Calculated properties

According to DFT-PBE, a sheet of WS2 has an ionization energy of 5.6 eV.
At the PBE+U level, F7MgMnNa2 [No. 74] shows a magnetization M of 0.4 μB per atom.
According to DFT-r2SCAN, Tl3AsSe3 (thallium arsenic selenide) [No. 160] has an electron band mass of 0.35 m_0.
At the DFT-PBEsol level, Al6N5P [No. 156] (-2% equibiaxial strain in (0001)) shows a lattice strain Δd/d0 of the (0001) planes of 1.622 %.
According to DFT-r2SCAN, As3Ca2In3 [No. 99] has a near-Fermi-level density of states (DOS, window half-width ≈ 0.2 eV) of 0.291 states/eV per atom.
According to DFT (LDA), AlBaGeH [No. 156] (under uniaxial strain of -1.5% in the [0001] direction) has a cell volume per atom of 20 Å³ per atom. Experimentally, unstrained AlBaGeH (P3m1) has a volume of 21.32 Å³/atom (300 K, diffraction).
According to DFT-PBE, Ba2LaO6Ta [No. 148] (+3% equibiaxial strain in (0001)) has a strain-induced change in total energy of 18.90 meV per atom and a direction-averaged in-plane stress σip (positive for tension) of 6.017 GPa.
At the MACE-MPA-0 (machine-learned potential) level, Al2Cd3Pt3 [No. 25] shows a cell volume per atom of 18 Å³ per atom.
At the MACE-MPA-0 (machine-learned potential) level, HfRu2Si2Sr [No. 99] shows an incompressibility of 88 GPa.
At the DFT (LDA) level, HgSnSeTe [Ima2] shows a calculated band-gap energy of 0.0 eV.
According to DFT-PBEsol, Li4AsF [R-3m] has a calculated density of 2.581 g/cm³, an average nearest-neighbor distance of 2.160 angstrom, an a-axis lattice constant of 4.280 angstrom, a unit-cell parameter c of 14.80 angstrom and an average distance from the Li site to its first coordination shell of 2.616 angstrom.
At the r2SCAN+D3(BJ) level, MoReS2Se2 [P-6m2] (+1% biaxial strain in the (0001) plane) shows an a-axis lattice constant of 3.226 angstrom, a unit-cell parameter c of 12.58 angstrom, a calculated density of 7.380 g/cm³, an average nearest-neighbor distance of 2.466 angstrom, a minimum first-shell distance around S of 2.416 angstrom and a longest S–X distance (X = first-shell neighbor) of 2.416 angstrom.
According to DFT (LDA), As2Br2PtTa [No. 6] has a near-Fermi-level density of states (DOS, window half-width ≈ 0.2 eV) of 0.370 states/eV per atom.
According to HSE03, WMoS2Se2 [Cm] has a calculated band-gap energy of 1.1 eV. In experiments on WMoS2Se2 (alloy, P63/mmc), the optical gap is 1.74 eV (nanostructure, UV-Vis absorbance).
At the PBE+D4 level, CuCl (copper monochloride) [No. 186] (same cell size and shape as CuBr) shows an incompressibility of 20 GPa. When CuCl (F-43m) is measured, the bulk modulus is 38.1 GPa (powder, high-pressure neutron diffraction).
At the DFT-PBE level, HfSiO4 (hafnium(IV) silicate) [No. 216] shows an electron band mass of 0.65 m_0.
At the TPSS level, NbSe4V [No. 187] shows a near-Fermi-level density of states (DOS, window half-width ≈ 0.2 eV) of 0.557 states/eV per atom, a spin polarization ratio near the Fermi energy of -14.18 % and a largest on-site spin moment of 0.950 μ_B.
According to DFT-PBEsol, Ni3B [Pnma] (+1.2% uniaxial strain along [010]) has a cell volume per atom of 9 Å³ per atom. In experiments on unstrained Ni3B (Pnma), the volume is 9.48 Å³/atom (293 K, diffraction).
According to PBEsol+D3(BJ), zinc-blende HgSe [F-43m] has a Hill shear modulus of 15.83 GPa, an aggregate Young's modulus Y (VRH) of 44.29 GPa, a C44 of 24.22 GPa, a transverse elastic wave velocity in the polycrystal of 1.374 km s⁻¹ and a Debye temperature (elastic) of 153.1 K. When it is measured, the shear modulus is 14.8 GPa (isotropic average of measured elastic constants), the C44 is 22 GPa (at 300 K, by pulse-echo sound-velocity measurements) and the Debye temperature is 151 K (zincblende, from elastic constants, low-temperature limit).
According to DFT-PBEsol, MoOSe [P213] has a cell volume per atom of 14 Å³ per atom.
According to DFT-PBEsol, C5MoTa2W2 [No. 5] (under 8 GPa) has an a-axis lattice constant of 6.354 angstrom, a unit-cell parameter b of 5.064 angstrom, a unit-cell parameter c of 6.497 angstrom, a calculated density of 14.07 g/cm³ and an average nearest-neighbor distance of 2.173 angstrom.
At the PBE+U level, Mn2W2O7 [C2/m] shows a largest on-site spin moment of 4.610 μ_B.
According to DFT-PBEsol, Ge3PbSe2Te2 [No. 12] has a calculated density of 6.851 g/cm³, an average nearest-neighbor distance of 2.848 angstrom, an a-axis lattice constant of 13.79 angstrom, a unit-cell parameter b of 4.142 angstrom, a unit-cell parameter c of 7.225 angstrom and a ∠(a, c) of the conventional cell of 100.1 degrees.
According to LAK, ordered Ge0.75Sn0.25 [No. 225] (remark: doubtful: it includes the strain energy of another functional's geometry) has an E_form of 0.7 eV/atom.
At the DFT (LDA) level, ordered ZrGe0.5Si0.5O4 [No. 82] (under uniaxial strain of -3% in the [100] direction) shows a cell volume per atom of 10 Å³ per atom.
According to TPSS, MnSe (manganese monoselenide) [No. 119] has a calculated band-gap energy of 1.5 eV. Experimentally, MnSe (NaCl type, Fm-3m) has a band gap of 2.5 eV.
At the GW (G0W0 from PBE) level, rhombohedral caesium germanium bromide [No. 160] (+1% equibiaxial strain in (0001)) shows a calculated band-gap energy of 2.7 eV.
At the DFT-PBEsol level, Ga2InN3 [No. 8] shows a cell volume per atom of 13 Å³ per atom.
At the DFT-r2SCAN level, Fe3MnNi2Pd2 [No. 99] shows a near-Fermi-level density of states (DOS, window half-width ≈ 0.2 eV) of 0.668 states/eV per atom, a spin polarization ratio near the Fermi energy of -59.95 % and a largest on-site spin moment of 3.822 μ_B.
At the DFT-r2SCAN level, CHf2N3Ti6 [No. 12] (under uniaxial strain of -1.5% in the [100] direction) shows a near-Fermi-level density of states (DOS, window half-width ≈ 0.4 eV) of 0.474 states/eV per atom, a strain-induced change in total energy of 1.909 meV per atom and a uniaxial normal stress (compression negative) of -3.122 GPa.
At the EAM (force field) level, AuCu2 [No. 164] (uniaxial [0001] strain of -3%, laterally clamped) (remark: without LO-TO splitting) shows a maximum zone-center phonon frequency (no LO-TO splitting) of 289 cm⁻¹.
According to DFT-PBEsol, Bi3Cs5Sr2 [No. 139] has an incompressibility of 13 GPa.